* MgZnSe2 (P3m1): HSE06+SOC computed smallest direct gap 2.485 eV
* defect chalcopyrite cadmium selenogallate, +4.5% biaxial strain in the (001) plane: PET-OMAD-S (machine-learned potential) energy relative to the unstrained cell 11.80 meV/atom, mean in-plane stress, positive in tension 1.563 GPa
* rock-salt niobium(III) nitride: BLYP volume 11 Å³ per atom; vs experiment: volume = 10.52 Å³/atom (diffraction)
* W3MoO12 (P4mm, No. 99), at 16 GPa: PBEsol volume 13 Å³ per atom
* MgYGaO4 (I4mm, No. 107): PBE volume 12 Å³ per atom
* Pb2HgSe3 (P-3m1, No. 164), at 1.5 GPa: PBE volume 27 Å³ per atom
* L12 titanium trialuminide: MACE-MPA-0 (machine-learned potential) (remark: without LO-TO splitting) highest zone-center phonon 327 cm⁻¹
* Ni2CuSn (Amm2, No. 38): LDA density of states within about 0.2 eV of the Fermi level 0.625 states/eV per atom
* Ti2N2ClBr (Pmm2, No. 25): MACE-MPA-0+D3(BJ) (machine-learned potential) (remark: without LO-TO splitting) highest zone-center phonon 588 cm⁻¹
* Sr2HfTiO6 (P4/mmm): PBEsol lattice constant a 5.640 Å, lattice constant c 4.019 Å, density 6.464 g/cm³, mean distance to the nearest neighbour 2.137 Å, shortest distance from O to its first shell of neighbours 1.941 Å, longest distance from O to its first shell of neighbours 2.047 Å
* CrVS4 (P-6m2, No. 187): vdW-DF-C09 formation energy -1.1 eV per atom
* SnGe3SSe3 (R3m, No. 160): SevenNet-0 (machine-learned potential) (remark: doubtful: it relaxed to a cell whose proportions differ from the given one's by over 8%) formation energy -0.3 eV per atom
* Zr2CoNiIn (Cmmm, No. 65), +1.5% biaxial strain in the (001) plane: PET-OMat-S (machine-learned potential) volume 17 Å³ per atom
* Sn5Si11 (Pm, No. 6), on the lattice of Ge5Si11: r2SCAN mean distance to the nearest neighbour 2.329 Å, mean distance from the Sn site to its 4 nearest neighbours 2.532 Å
* Co2Fe (I4/mmm, No. 139): r2SCAN (remark: doubtful: it includes the strain energy of another functional's geometry) formation energy 0.0 eV per atom
* PbGe (P6_3/mmc, No. 194), at 4.5 GPa: PET-OMAD-S (machine-learned potential) volume 24 Å³ per atom